Hg6Si2O7, sheet
functional: DFT-PBEsol
ionisation energy: 5.71 eV

Al2O3 (R3m), (11-20) surface, 6.0 Å film
functional: DFT-PBE
ionisation energy: 6.56 eV

RbK5Cl6 (C2/m), (010) facet, 20.0 Å thick
functional: DFT-PBEsol
ionisation energy: 5.84 eV

Mn2CoZnF8 (P2/m)
functional: DFT-PBE
remark: doubtful
hole conductivity effective mass (directional harmonic mean): 2.490 m0

ordered Ge0.25Si0.75 (Pmn21), (110) facet, H-capped slab of thickness 10.4 Å
functional: DFT-PBE
remark: doubtful: it includes the strain energy of another functional's geometry
surface energy γ relative to the bulk crystal and gas-phase H2: 0.294 J/m²

HfSnO4 (P21/m)
functional: DFT-r2SCAN
remark: doubtful: it includes the strain energy of another functional's geometry
E_f: -2.73 eV per atom

CuAg5GaSn (Amm2)
functional: DFT-r2SCAN
mean separation ⟨d⟩ between silver and its 12 closest neighbors: 2.898 Å

Hf2ZrC3 (Immm), (001) facet, 5.0 Å thick
functional: DFT-PBE
work function: 3.71 eV

matlockite-type BaFI, (100) facet, 4.6 Å thick
functional: HSE06@PBE
ionisation energy: 7.06 eV

Hf2V2S3Se5, ultrathin sheet
functional: DFT-r2SCAN
near-Fermi-level density of states (DOS, window half-width ≈ 0.4 eV): 0.316 states/eV per atom
spin polarization near E_F: 69.10 %
largest on-site spin moment: 1.304 μB

LaTaO4 (Cmc21), F-for-O substitution (site 2 of 4), 1 of 16 replaced
functional: DFT-PBE
theoretical maximum gap around the Fermi energy: 3.373 eV
theoretical HOMO-LUMO energy gap ΔE_HL: 0.000 eV

SrInAl2As (P3m1), Pb-for-As substitution, 1 of 6 replaced
functional: rev-vdW-DF2
near-Fermi-level density of states (DOS, window half-width ≈ 0.4 eV): 0.348 states/eV per atom

HfZrCN (R3m), (11-20) facet, 6.5 Å thick
functional: DFT-PBE
work function: 3.35 eV

Hf3Ge2 (P4/mbm), (100) facet, 7.1 Å thick
functional: DFT-r2SCAN
remark: doubtful: it includes the strain energy of another functional's geometry
surface formation energy: 2.31 J/m²

Mo4S4SeTe3 (Cm), Nb-for-Mo substitution (next to 4 S and 2 Se), 1 of 8 replaced
functional: optB88-vdW
remark: doubtful: it includes the strain energy of another functional's geometry
ΔE_sub: -1.25 eV

Mg3P2 (P-3m1), (11-20) facet, 12.4 Å thick
functional: DFT-r2SCAN
ionisation energy: 4.46 eV

AlVO4 (I-4m2), (100) surface, 5.5 Å film
functional: DFT-PBEsol
ionisation energy: 7.27 eV

gamma-TiCu
functional: DFT-PBEsol
near-Fermi-level density of states (DOS, window half-width ≈ 0.2 eV): 0.616 states/eV per atom
average Fermi velocity: 3.655 10⁵ m/s

InGaS2 (R3m), sheet, 2 layers
functional: PET-MAD-S 1.6+D3(BJ) (machine-learned potential)
cleavage energy: 0.31 J/m²

CoWP (Pnma), Hf-for-W substitution, 1 of 8 replaced
functional: DFT-r2SCAN
near-Fermi-level density of states (DOS, window half-width ≈ 0.4 eV): 0.579 states/eV per atom

W2MoGe2Si4 (Cm), Al-for-Ge substitution (next to 1 Mo, 5 Si and 4 W), 1 of 6 replaced
functional: PET-OMat-S (machine-learned potential)
ΔE_sub: -0.61 eV

2H-SnS2 (P-3m1), sheet, 4 layers
functional: PBE0@PBE
theoretical minimum direct band gap: 3.038 eV
observed: bulk SnS2 (P-3m1): smallest direct gap = 2.88 eV (optical measurement)

zinc-blende SiGe (F-43m), neutral F interstitial, 32-atom cell
functional: WC
theoretical maximum gap around the Fermi energy: 0.320 eV
theoretical HOMO-LUMO energy gap ΔE_HL: 0.000 eV
observed: Si0.5Ge0.5 (alloy, amorphous): optical gap = 1.45 eV (film, hydrogenated a-Si,Ge:H, about 50 at.% Ge, glow discharge, Tauc plot)

Y3TaO7 (Cmcm), Zr-for-Y substitution (8-fold site), doped with 16.7% zirconium
functional: DFT-PBE
a: 7.384 Å
unit cell dimension b: 10.52 Å
c-axis lattice parameter: 7.407 Å
average distance from the dopant site to its 8 nearest neighbors: 2.323 Å
per-atom volume change ΔV/V_0: -2.592 %